Computed values

A two-dimensional (2D) nanosheet of CdPb2Br6 was studied in HSE06@PBE, where its calculated energy band gap equals 3.86 eV. Within DFT-LDA, a two-dimensional (2D) nanosheet of TiSSe in No. 186 (4 layers thick) is found to have a work function Φ of 5.73 eV. Within DFT (PBEsol), O substituting for Cl in CsHClF in Ima2 (1 in 8) is found to have a cell spin magnetic moment of 1 Bohr magnetons. The Ce_Sn defect (site 1 of 3) in Sn3GeSi2N8 in No. 6 (1 in every 6 substituted) was studied in DFT (PBE), where its a-axis length equals 8.501 Å, its length of lattice vector b equals 3.182 Å, its cell parameter along the c axis equals 8.293 Å, its average nearest-neighbor distance at the 4-coordinate dopant site equals 2.234 Å and its relative change in mean atomic volume equals 1.119 %. Within DFT (PBEsol), the v_Ga⁰ defect in corundum-type gallium oxide (40-atom host supercell) is found to have a calculated maximum gap around the Fermi energy of 2.559 eV and a calculated energy gap between occupied and unoccupied states of 0.000 eV. In experiments on undoped Ga2O3 (α, corundum, R-3c), the band gap is 5.1 eV. Within PET-MAD-S 1.6 (machine-learned potential), the (010) surface of CaAg in Cmcm (17.1 Å film) is found to have a surface energy γ of 0.55 J m⁻². InN in F-43m was studied in DFT (PBE), where its volume equals 16.1 Å3/atom. Experiment gives InN (P63mc) a volume of 15.39 Å³/atom (diffraction). A neutral Hf interstitial in HfZrO4 in P21 (24-atom cell, from the pure elements) was studied in MACE-MPA-0+D3(BJ) (machine-learned potential), where its defect formation energy equals 4.11 eV.